Crystal & Symmetry & System & Functional & Remark & Result & lab value \\
\hline
hexagonal diamond silicon & P6$_{3}$/mmc & +1% biaxial strain in (10-10), no Poisson relaxation & PET-OMAD-S (machine-learned potential) & - & frequency of the lowest Γ-point optical mode (negative values denote imaginary frequencies) 88.43 cm^-1 & - \\
TaSiC$_{2}$ & P3m1 & - & MACE-MPA-0 (machine-learned potential) & - & frequency of the lowest Γ-point optical mode (negative values denote imaginary frequencies) 39.67 cm^-1 & - \\
NaSn$_{3}$ & Pm-3m & - & PET-MAD-S 1.6 (machine-learned potential) & - & frequency of the lowest Γ-point optical mode (negative values denote imaginary frequencies) -40.45 cm^-1 & - \\
Zn$_{2}$SSe & P-4m2 & biaxially strained by +2.4% in the (110) plane & DFT (PBE) & - & frequency of the lowest Γ-point optical mode (negative values denote imaginary frequencies) 78.07 cm^-1 & - \\
NaCuH$_{2}$O$_{2}$ & Pm & - & SevenNet-l3i5 (machine-learned potential) & - & frequency of the lowest Γ-point optical mode (negative values denote imaginary frequencies) 59.69 cm^-1 & - \\
LuYSc$_{2}$O$_{6}$ & R32 & - & SevenNet-l3i5+D3(BJ) (machine-learned potential) & - & frequency of the lowest Γ-point optical mode (negative values denote imaginary frequencies) -172.8 cm^-1 & - \\
CuAu-I ordered InGaAs$_{2}$ & - & biaxially strained by +1.5% in the (001) plane & vdW-DF-C09 & - & frequency of the lowest Γ-point optical mode (negative values denote imaginary frequencies) 61.38 cm^-1 & - \\
CsPbBr$_{2}$I & P4/mmm & ε_[110] = +1.6%, uniaxial & DFT (PBEsol) & - & frequency of the lowest Γ-point optical mode (negative values denote imaginary frequencies) -29.39 cm^-1 & - \\
ScInN$_{2}$ & R-3m & biaxially strained by -3.6% in the (0001) plane & DFT (LDA) & - & frequency of the lowest Γ-point optical mode (negative values denote imaginary frequencies) 146.1 cm^-1 & - \\
MoSi2-type AlAu$_{2}$ & I4/mmm & - & EAM (force field) & - & frequency of the lowest Γ-point optical mode (negative values denote imaginary frequencies) 95.28 cm^-1 & - \\
LaScGa$_{2}$O$_{6}$ & P4/mmm & - & SevenNet-0 (machine-learned potential) & - & frequency of the lowest Γ-point optical mode (negative values denote imaginary frequencies) -295.6 cm^-1 & - \\
TaTiRe$_{2}$ & P2/m & - & PET-MAD-S 1.6 (machine-learned potential) & - & frequency of the lowest Γ-point optical mode (negative values denote imaginary frequencies) 117.1 cm^-1 & - \\
ZrAsBr & - & sheet, biaxial in-plane strain ε = +2% & DFT (PBE) & - & frequency of the lowest Γ-point optical mode (negative values denote imaginary frequencies) 78.98 cm^-1 & - \\
Cd$_{3}$ZnN & Pm-3m & - & BLYP & - & frequency of the lowest Γ-point optical mode (negative values denote imaginary frequencies) -27.77 cm^-1 & - \\
CdHg2Zn2Te5 & Imm2 & - & DFT (PBEsol) & - & frequency of the lowest Γ-point optical mode (negative values denote imaginary frequencies) 17.96 cm^-1 & - \\
GaAlN2 & P3m1 & - & DFT (PBE) & - & frequency of the lowest Γ-point optical mode (negative values denote imaginary frequencies) 182.7 cm^-1; one-third of the trace of the high-frequency dielectric tensor 5.159; mean long-wavelength refractive index 2.271; birefringence (n$_{e}$ − n$_{o}$) 0.037 & Al0.5Ga0.5N (alloy, P63mc): electronic permittivity 4.4 (film, in the basal plane, infrared ellipsometry) \\
silver cobalt oxide (AgCoO$_{2}$) & R-3m & applied [0001]–[11-20] shear of +1.5% & PET-OMat-S+D3(BJ) (machine-learned potential) & - & frequency of the lowest Γ-point optical mode (negative values denote imaginary frequencies) 89.83 cm^-1 & - \\
cubic Laves phase ZrMo$_{2}$ & - & +1.6% biaxial strain in (001), no Poisson relaxation & EAM (force field) & - & frequency of the lowest Γ-point optical mode (negative values denote imaginary frequencies) 120.0 cm^-1 & - \\
magnesium dichloride (MgCl$_{2}$) & Pnnm & - & DFT (r2SCAN) & - & frequency of the lowest Γ-point optical mode (negative values denote imaginary frequencies) 59.38 cm^-1 & - \\
MgZnO$_{2}$ & R-3m & - & DFT (PBE) & - & frequency of the lowest Γ-point optical mode (negative values denote imaginary frequencies) 149.6 cm^-1 & - \\
Cd$_{2}$SSe & P4/mmm & ε_[001] = +0.8%, uniaxial & PBEsol+SOC & - & frequency of the lowest Γ-point optical mode (negative values denote imaginary frequencies) 42.27 cm^-1 & - \\
Sr$_{2}$LaNbO$_{6}$ & P4/mmm & - & SevenNet-l3i5 (machine-learned potential) & - & frequency of the lowest Γ-point optical mode (negative values denote imaginary frequencies) -315.5 cm^-1 & - \\
BaLu$_{2}$Hf & P-6m2 & - & PET-MAD-S 1.6 (machine-learned potential) & - & frequency of the lowest Γ-point optical mode (negative values denote imaginary frequencies) 12.78 cm^-1 & - \\
ZrMoS$_{4}$ & P-6m2 & - & GFN1-xTB (tight binding) & doubtful: it relaxed to a cell whose proportions differ from the given one's by over 8% & frequency of the lowest Γ-point optical mode (negative values denote imaginary frequencies) 25.31 cm^-1 & - \\
Hg$_{3}$Sb$_{2}$P$_{4}$ & P-43m & - & MACE-MPA-0 (machine-learned potential) & - & frequency of the lowest Γ-point optical mode (negative values denote imaginary frequencies) 16.82 cm^-1 & - \\
Nb2Mo2S3Se5 & P3m1 & - & GFN1-xTB (tight binding) & - & frequency of the lowest Γ-point optical mode (negative values denote imaginary frequencies) -27.34 cm^-1 & - \\
Ge3Si & R3m & +3.6% shear strain between [0001] and [11-20] & PET-OMat-S (machine-learned potential) & - & frequency of the lowest Γ-point optical mode (negative values denote imaginary frequencies) 64.68 cm^-1 & - \\
LiBaP & P-6m2 & - & PET-MAD-S 1.6 (machine-learned potential) & - & frequency of the lowest Γ-point optical mode (negative values denote imaginary frequencies) 116.0 cm^-1 & - \\
HgAs$_{2}$O$_{6}$ & P-31m & - & revPBE & - & frequency of the lowest Γ-point optical mode (negative values denote imaginary frequencies) 87.10 cm^-1 & - \\
Sc$_{4}$InN$_{5}$ & R-3m & - & PET-MAD-S 1.6 (machine-learned potential) & - & frequency of the lowest Γ-point optical mode (negative values denote imaginary frequencies) 106.2 cm^-1 & - \\
YSn$_{3}$ & Fm-3m & - & PET-OMat-S (machine-learned potential) & - & frequency of the lowest Γ-point optical mode (negative values denote imaginary frequencies) 64.46 cm^-1 & - \\
PbF2 & Fm-3m & at 2.5 GPa & DFT (PBEsol) & - & frequency of the lowest Γ-point optical mode (negative values denote imaginary frequencies) 133.3 cm^-1; one-third of the trace of the high-frequency dielectric tensor 3.420; mean long-wavelength refractive index 1.849; birefringence (n$_{e}$ − n$_{o}$) 0.000 & PbF2 (Fm-3m) at ambient pressure: refractive index 1.7611 (at 632.8 nm, 293 K, prism refractometer); PbF2 (fluorite, Fm-3m) at ambient pressure: electronic permittivity 2.9 (approximate value) \\